DFT results

Task: estimate the AM05 result for LaAu2Li2 in I4/mmm (-1.6% biaxial strain in the (001) plane).
Answer: atomic volume 20 Å³ per atom

In experiments on CdO (Fm-3m), the volume is 12.95 Å³/atom (diffraction).
Q: What does r2SCAN+D3(BJ) give for B1 CdO?
A: The atomic volume is 13 Å³ per atom.

Task: estimate the DFT-HSE06 result for Sr2CoGe in #160 (-1% [0001] uniaxial strain).
Answer: atomic volume 30 Å³ per atom

Q: What does rVV10 give for C4H12F4O2Se2Sn2 in #2 (under an applied pressure of 1 GPa)?
A: The atomic volume is 11 Å³ per atom.

Task: estimate the DFT-HSE06 result for La2LuAlO6 in #87.
Answer: atomic volume 13 Å³ per atom

Q: What does PET-OMat-S (machine-learned potential) give for SnGeSi6 in C2 (I-4 order)?
A: The atomic volume is 22 Å³ per atom.

Task: estimate the PET-OMat-S (machine-learned potential) result for Rh7Tl in #225.
Answer: atomic volume 15 Å³ per atom

Task: estimate the PET-OMat-S+D3(BJ) (machine-learned potential) result for C2Cl4N3P in #63 (-3% [001] uniaxial strain).
Answer: atomic volume 19 Å³ per atom